Simulation summary

formula	symmetry	case	functional	remark	result	experiment
BiSb₃S₄Te₂	Cm	-	PET-OMAD-S+D3(BJ) (machine-learned potential)	doubtful: the cell and its end members may not have kept one structure	excess enthalpy over a mechanical mixture of R3m Bi₂S₂Te and R3m Sb₂S₂Te -7.057 meV per atom	-
SrTaN2	R-3m	-	r2SCAN	-	phonon contribution to the basal-plane electrical resistivity at 300 K 50.28 μΩ-cm; c-axis resistivity due to electron-phonon scattering at 300 K 73.53 μΩ-cm; dimensionless electron–phonon coupling λel-ph 1.082; electron mean free path at 300 K 2.279 nm	-
K₂LiOCl	P4/mmm	-	PBEsol	-	static refractive index n(0) averaged over directions 1.679; birefringence (ne − no) -0.057	-
BaPtTe₆	P1̄	-	HSE06	-	calculated band gap 0.90 eV	-
MgZn₄Se₂Te₃	R3m	uniaxial [11̄00] strain of -1%	r2SCAN	without LO-TO splitting	maximum zone-center phonon frequency (no LO-TO splitting) 305 cm^-1	-
Sc₂CF₂	R3̄m	under biaxial strain of +2.25% in the (0001) plane	vdW-DF2	-	strain energy 11.50 meV per atom; average in-plane normal stress (+ tensile, − compressive) 5.716 GPa	-
YVO₄	I4₁/amd	-	PBEsol	-	atomic volume 13.1 A^3/atom	volume 13.28 Å³/atom (diffraction)
AgTi₄	I4/mmm	-	LDA	-	calculated band gap 0.00 eV	-
CdTi₂C	R3m	-	PBEsol	-	B0 125 GPa	-
Ca₂CdSO₆	R3̄	-	HSE06	-	polycrystalline transverse sound velocity 3.023 km s⁻¹; ΘD (elastic) 454.5 K	-
Au₂AgNiIn₂	C2	under biaxial strain of +1% in the (010) plane	PBEsol+DMFT	-	maximum dynamically screened moment of a d shell in the paramagnetic state 0.142 Bohr magnetons; largest instantaneous d-electron local moment 0.988 Bohr magnetons; QP mass enhancement 1.342	-
CsRb₃AuICl₂	Pm	-	vdW-DF-cx	-	atomic volume 41.8 A^3/atom	-
Cs2KZrOBr5	I4mm	-	r2SCAN	doubtful	CBM effective mass 1.94 m0	-
NaLi2Tl2Br5	Cm	-	r2SCAN	-	CBM effective mass 0.66 m0	-
ordered In₀.₇₅Al₀.₂₅P	R3m	[112̄0], [0001] shear strain component = +0.75%	PBEsol	-	average nearest-neighbor distance 2.471 angstrom; shortest P–neighbor distance in the first coordination shell 2.358 angstrom; longest P bond length in the first coordination shell 2.556 angstrom	-
SbAsO4	I41/a	-	SevenNet-l3i5 (machine-learned potential)	without LO-TO splitting	maximum zone-center phonon frequency (no LO-TO splitting) 728 cm^-1	-